| crystal | symmetry | system | functional | remark | result | experiment |
|---|---|---|---|---|---|---|
| SnGeTe₂ | Cm, no. 8 | - | HSE06 | - | theoretical largest energy gap near the Fermi level 0.515 eV; theoretical E_LUMO − E_HOMO 0.515 eV | - |
| RbMg₄P₂As | P4/mmm, no. 123 | Vac_Mg[0], 32-atom cell | TPSS | doubtful: the moment doesn't fit the electron count, so bands are partly filled on this k-mesh | theoretical largest energy gap near the Fermi level 0.800 eV; theoretical E_LUMO − E_HOMO 0.000 eV | - |
| MgZn₃Se₂Te₂ | Cm, no. 8 | P_Te (next to 2 Mg and 2 Zn), 12.5% P | r2SCAN+D3(BJ)-ATM | - | theoretical largest energy gap near the Fermi level 1.056 eV; theoretical E_LUMO − E_HOMO 0.000 eV | - |
| MgO₂ | Pa-3, no. 205 | Au_Mg, 1 in 16 | HSE06 | - | theoretical largest energy gap near the Fermi level 2.393 eV; theoretical E_LUMO − E_HOMO 1.458 eV; total spin magnetic moment of the cell 1 μB; maximum local spin moment 0.559 μB | MgO2 (Pa-3): optical gap = 4.41 eV (nanostructure, UV-Vis absorption) |
| ZnIn2GeN4 | I-42m | - | rev-vdW-DF2 | - | theoretical largest energy gap near the Fermi level 0.438 eV; theoretical E_LUMO − E_HOMO 0.438 eV | - |
| Cu2CdSiSe4 | Pmn21 | - | TASK | - | theoretical largest energy gap near the Fermi level 1.416 eV; theoretical E_LUMO − E_HOMO 1.416 eV | - |
| KNaGdTaO₅ | P4/nmm, no. 129 | F_O (4-fold site), 1 in 20 | HSE06 | - | theoretical largest energy gap near the Fermi level 4.902 eV; theoretical E_LUMO − E_HOMO 0.000 eV | - |
| Ag₃PS₄ | Pmn2₁, no. 31 | Bi_P, 1 in 4 | HSE06 | - | theoretical largest energy gap near the Fermi level 1.368 eV; theoretical E_LUMO − E_HOMO 1.030 eV | undoped Ag3PS4 (Pmn21): band gap = 2.43 eV (powder, diffuse reflectance) |
| Mg₂Cd₃Te₅ | Cm, no. 8 | - | HSE06 | - | theoretical largest energy gap near the Fermi level 2.130 eV; theoretical E_LUMO − E_HOMO 2.130 eV | Cd0.6Mg0.4Te (alloy, F-43m): band gap = 2.35 eV (film, 5 K) |
| stannite Cu₂HgGeS₄ | - | In_Cu, 1 in 10 | HSE06 | - | theoretical largest energy gap near the Fermi level 0.779 eV; theoretical E_LUMO − E_HOMO 0.000 eV | undoped Cu2HgGeS4 (high-temperature orthorhombic, Pmn21): band gap = 1.6 eV |
| ZrTi₂Sn₂S₁₀ | P3m1, no. 156 | Liᵢ[0], 45-atom cell | HSE06+D3(BJ) | doubtful | theoretical largest energy gap near the Fermi level 1.105 eV | - |
| CaAg2SnS4 | I-42m | neutral Ca interstitial, 32-atom cell | r2SCAN+D3(BJ) | - | theoretical largest energy gap near the Fermi level 1.159 eV; theoretical E_LUMO − E_HOMO 1.159 eV | - |